DFT results

When rhombohedral Hg3Zn4Te7 (R3m, No. 160) (-1.5% biaxial strain parallel to (0001)) is calculated with Stillinger-Weber (force field), the mean atomic volume is 30.0 Å³ per atom.

When orthorhombic Cs2Ca2H2Cl3F (Cmcm, No. 63) is calculated with r²SCAN, the enthalpy of formation is -2.08 eV per atom.

We ran mBEEF on orthorhombic Hf3GeO (Cmcm, No. 63) and found that its DOS within ~0.2 eV of EF is 0.280 states/eV per atom.

When rhombohedral Sc2S2Se (R-3m, No. 166) is calculated with r2SCAN+D3(BJ), the lattice parameter a is 3.777 Å, the lattice constant c is 27.05 Å, the theoretical density is 3.474 g/cm³ and the mean nearest-neighbor separation is 2.549 Å.

When B1 rubidium hydride is calculated with WC, the bulk elastic modulus is 10 GPa. In experiments on it, the bulk modulus is 10 GPa (powder, high-pressure X-ray diffraction).

We ran PET-MAD-S 1.6 (machine-learned potential) on rhombohedral ZrTi2MoN4 (R3m, No. 160) and found that its lowest Γ-point phonon frequency excluding acoustic modes (imaginary reported as negative) is 66.96 cm⁻¹.

We ran GGA-PBEsol on rhombohedral CaInAsS (R3m, No. 160) and found that its G_VRH is 5.71 GPa, its VRH-averaged elastic modulus E is 16.46 GPa, its stiffness matrix element C11 is 70.74 GPa, its stiffness matrix element C12 is 37.67 GPa and its stiffness matrix element C13 is 32.25 GPa.

When tetragonal Tl2CdGeO4 (I-4, No. 82) is calculated with HSE (remark: doubtful: it relaxed to a cell whose proportions differ from the given one's by over 8%), the enthalpy of formation is -1.17 eV per atom.